Calculated properties

Crystal  Symmetry  Case  expt.  Functional  Remark  Result
NiPdSi2  P4mm  -  -  r²SCAN  -  computed energy band gap 0.00 eV
MgGe2  I4/mmm  -  -  PBEsol  -  formation energy 0.02 eV per atom
BaCaNH  P63mc  -  -  vdW-DF-cx  -  directionally averaged hole effective mass (harmonic mean) 1.807 m0
Ti5Ge3Se  P63/mcm  -  -  LDA  -  D(E) averaged from about 0.4 eV below to about 0.4 eV above EF 0.626 states/eV per atom
Ta2Ti3C2N3  P3m1  -  -  r²SCAN  -  mass density 8.993 g/cm3; mean nearest-neighbour (NN) spacing 2.185 Å; a 2.968 Å; unit-cell parameter c 13.83 Å; mean distance between the titanium site and the 6 closest atoms 2.185 Å
Fe2TeSeS2  Pm  at 8 GPa  -  LAK  -  computed energy band gap 0.00 eV
W4SeTe7  Pm  +0.8% uniaxial strain along [100]  -  rev-vdW-DF2  -  computed direct band gap 0.805 eV
La3Ru2Ge3  C2/m  -1% biaxial strain in the (010) plane  -  PET-OMAD-S (machine-learned potential)  -  elastic strain energy 2.054 meV atom⁻¹; average in-plane normal stress (+ tensile, − compressive) -1.463 GPa
RuAuCd2In2  P4/mmm  -  -  MACE-MPA-0 (machine-learned potential)  -  bulk modulus B 63 GPa
Ni4CuIn5  P3m1  -  -  r²SCAN  -  formation energy 0.13 eV per atom
AuCu3-type YTl3  -  at the lattice parameters of UTl3  -  HSE06  -  D(E) averaged from about 0.4 eV below to about 0.4 eV above EF 0.303 states/eV per atom
Sr3Sc2Cr2As2O5  I4/mmm  -  -  PBEsol  -  total magnetic moment per atom 0.00 Bohr magnetons per atom
Ga2TeSe2  P1  ε_biax = +2.4% in the (001) plane, all other strains zero  -  r²SCAN  -  CBM effective mass 0.19 m0
YLuSb  P4/nmm  -  -  r²SCAN  -  atomic volume 27.2 Å3/atom
Nb7Ni6  R-3m  uniaxially strained by -2% along [1-100]  -  PET-OMAD-S (machine-learned potential)  -  atomic volume 14.0 Å3/atom
Mg2Hg2ZnTe5  I-4m2  (001) in-plane biaxial strain of -1%  -  OFR2  -  CBM effective mass 0.09 m0
Fe8Au  Immm  ferromagnetic  -  HSE03  -  total magnetic moment per atom 2.59 Bohr magnetons per atom
BaAu4Sb2  R-3m  -  -  PET-MAD-S 1.6 (machine-learned potential)  -  formation energy -0.37 eV per atom
BaY2N2  I4/mmm  at the lattice parameters of BaY2O2  -  v2-sregTM  -  D(E) averaged from about 0.2 eV below to about 0.2 eV above EF 1.123 states/eV per atom
BaIrCu2  R-3m  -  -  r2SCAN+rVV10  -  formation energy -0.05 eV per atom
Sn6Si3C  R3m  -  -  LDA  -  D(E) averaged from about 0.2 eV below to about 0.2 eV above EF 0.120 states/eV per atom
IrCo6Ti5  Cmmm  -  -  r2SCAN+rVV10  -  D(E) averaged from about 0.4 eV below to about 0.4 eV above EF 0.831 states/eV per atom
Zr2Ti2CrN5  Cm  parallel spins  -  sX-LDA  -  maximum site-projected spin moment 3.037 Bohr magnetons
CaInVF6  P312  +2% uniaxial strain along [0001]  -  LDA+U  -  total magnetic moment per atom 0.22 Bohr magnetons per atom
WNiP  P-62m  uniaxially strained by -2.4% along [0001]  -  r²SCAN  -  ⟨ε⊥⟩ 0.851 %
Sr2Ca2Sb2S  I4/mmm  +4.5% shear strain between [001] and [110]  -  HSE06  -  computed direct band gap 1.704 eV; directionally averaged hole effective mass (harmonic mean) 0.344 m0; elastic strain energy 4.095 meV atom⁻¹; shear stress 0.882 GPa
Ta5WMo6  Immm  -  -  SevenNet-l3i5 (machine-learned potential)  without LO-TO splitting  highest Γ-point phonon frequency 198 cm⁻¹
Mo2ZrSe5Te  P3m1  -  -  HSE06  -  D(E) averaged from about 0.2 eV below to about 0.2 eV above EF 0.161 states/eV per atom
tetragonal strontium titanium oxide  -  (001) in-plane biaxial strain of -2%  unstrained SrTiO3 (I4/mcm): volume 11.84 Å³/atom (diffraction)  LDA  -  atomic volume 11.2 Å3/atom
NbMo2SiC4  P3m1  P3m1 ordering, 10% unlike pairs  -  PBEsol  -  D(E) averaged from about 0.4 eV below to about 0.4 eV above EF 0.523 states/eV per atom; energy measured from that of the P3m1 ordering with an unlike-pair fraction of 20% 11.58 meV atom⁻¹
ordered AlSe0.5S0.5  R3m  -  -  r2SCAN+rVV10  -  directionally averaged hole effective mass (harmonic mean) 0.584 m0
LiCdInSe3  Cm  (010) in-plane biaxial strain of +3%  -  HSE06  -  CBM effective mass 0.18 m0